DFT results

When the point defect Co_Ge in MnGaGe in P4/nmm, #129 (1 in 8) is calculated with HSE06 hybrid DFT, the DOS near EF (about ±0.4 eV) is 0.286 states/eV per atom, the spin polarisation of the electronic states near the Fermi level is -17.18 %, the total magnetization of the cell is 27.59 μ_B and the maximum spin magnetic moment on a single atom is 3.545 μ_B.
We ran r2SCAN meta-GGA on the neutral point defect V_Ru in ZrRu2Si2 in I4/mmm, #139 (25-atom cell) and found that its average displacement of first-nearest-neighbor atoms away from the defect site is -0.214 Å and its max. displacement of host atoms is 0.216 Å.
When the (1 0 0) SrFeCoSi2 surface in I-4m2, #119 (11.9 Å film) is calculated with GGA-PBEsol, the workfunction is 3.86 eV.
We ran GGA-PBEsol on the point defect Sr_La (3-fold site) in La5Pt2Sn in Fmmm, #69 (1 in 20) and found that its DOS near EF (about ±0.4 eV) is 1.052 states/eV per atom.
When a neutral Co vacancy in TiCoAl2 in P4/mmm (32-atom cell) is calculated with r2SCAN meta-GGA, the DOS near EF (about ±0.4 eV) is 0.657 states/eV per atom.
When the neutral point defect V_Y (site 1 of 2) in YAgAl in P-6m2, #187 (36-atom cell) is calculated with OFR2 (remark: doubtful: a label or description may not fit the structure that was computed), the DOS near EF (about ±0.4 eV) is 0.582 states/eV per atom.
When the (10-11) Ta2Mo5 surface in R-3m, #166 (7.6 Å film) is calculated with HSE06 hybrid DFT, the workfunction is 3.98 eV.
We ran DFT-LDA on a film, in (101) orientation, of Pd2AgCu3 (about 8 Å thick ({310} on the underlying cubic axes), with Ni for the outermost Cu) and found that its magnetization M is 0.09 μ_B/atom.
When the point defect In_Ge in GeO2 (germania) in Pnma, #62 (1 in 8) is calculated with MS0, the calculated largest energy gap near the Fermi level is 2.663 eV and the calculated E_gap (HOMO-LUMO) is 0.000 eV. As measured, undoped GeO2 (rutile, P42/mnm) has a band gap of 4.68 eV (10 K, optical absorption).
When MnAlSi in Pnma, #62 is calculated with GGA-PBEsol, the G_VRH is 145.0 GPa, the polycrystalline Young's modulus (Hill) is 345.2 GPa, the Poisson's ratio νH in the Hill approximation is 0.190, the vL (polycrystal) is 8.591 km/s and the vt (polycrystal) is 5.315 km/s.
When the (1 0 0) Ni7GaP2 surface in I4/mmm, #139 (5.4 Å film) is calculated with optPBE-vdW, the workfunction is 4.81 eV.
We ran r2SCAN meta-GGA on Ge3Si7C2 in P3m1 and found that its lattice constant a is 3.634 Å and its unit-cell edge length c is 18.20 Å.
When Hf2NbAl in Cmcm is calculated with r2SCAN meta-GGA, the mean atomic volume is 19.3 A^3/atom.
We ran r2SCAN meta-GGA on the (010) surface of TlF3 in Pnma (10.6 Å film) and found that its surface energy per unit area is 0.31 J/m².
When YRuZn4 in F-43m is calculated with SOGGA11, the DOS near EF (about ±0.4 eV) is 0.631 states/eV per atom.
We ran EAM (force field) on PtAu4Cu5 in P4/mmm, #123 and found that its lowest zone-center optical phonon frequency (negative if imaginary) is 33.87 cm⁻¹.
We ran HSE06 hybrid DFT on Sn2Ge3Se4Te in Cm, #8 and found that its formation energy from the elements is -0.22 eV atom⁻¹.
When Hf4Zn2In5 in P2/m is calculated with HSE06 hybrid DFT, the mean atomic volume is 20.6 A^3/atom.
We ran GGA-PBEsol on a film, in (100) orientation, of FeIrB (about 8 Å thick (on the ordered crystal's own axes), with Ru for the outermost Fe) and found that its average nearest-neighbor distance is 2.055 Å, its thickness excluding van der Waals radii is 7.265 Å and its nearest-neighbor distance between a substituted site and the rest of the film is 2.084 Å.
When PdAgBr6 in C2/m, #12 is calculated with PBEsol+DMFT, the largest local d moment surviving at long times in the paramagnet is 0.037 μ_B, the instantaneous d-shell moment (maximum over sites) is 0.990 μ_B and the quasiparticle mass enhancement 1/Z is 1.003.
When Mg2AgO6I in R3, #146 is calculated with HSE06 hybrid DFT, the calculated E_gap (HOMO-LUMO) is 2.416 eV.
We ran HSE06 hybrid DFT on the (100) surface of FeCo5Ni2 in I4/mmm (8.7 Å film) and found that its magnetization M is 1.81 μ_B/atom.
We ran HSE06 hybrid DFT on the point defect Te_S (next to 2 Nb and 1 Ta) in a sheet of HfTaNb2S8 (1 in 24) and found that its DOS near EF (about ±0.4 eV) is 0.287 states/eV per atom.
We ran r2SCAN meta-GGA on NaAuCo2O4 in C2/m and found that its formation energy from the elements is -1.16 eV atom⁻¹.